Calculated properties

GaAl$_{2}$ [P$\bar{3}$m1], (0001) plane strained biaxially by -2.4% by PET-OMat-S (machine-learned potential) -> wavenumber of the lowest-lying optical phonon at the Brillouin zone centre (negative if imaginary) 58.00 cm-1
MgO [P42/mnm] by LDA -> B$_{0}$ 122 GPa; vs experimental value: MgO (periclase, Fm-3m): bulk modulus = 162.2 GPa
β-manganese monoboride, under 1.5 GPa by GGA-PBEsol -> volume per atom 8.0 A^3/atom; vs experimental value: MnB (Pnma) at ambient pressure: volume = 8.58 Å³/atom (diffraction)
HfMoN2 [P-6m2], +1.5% biaxial strain in the (11-20) plane by RPBE -> volume per atom 11.2 A^3/atom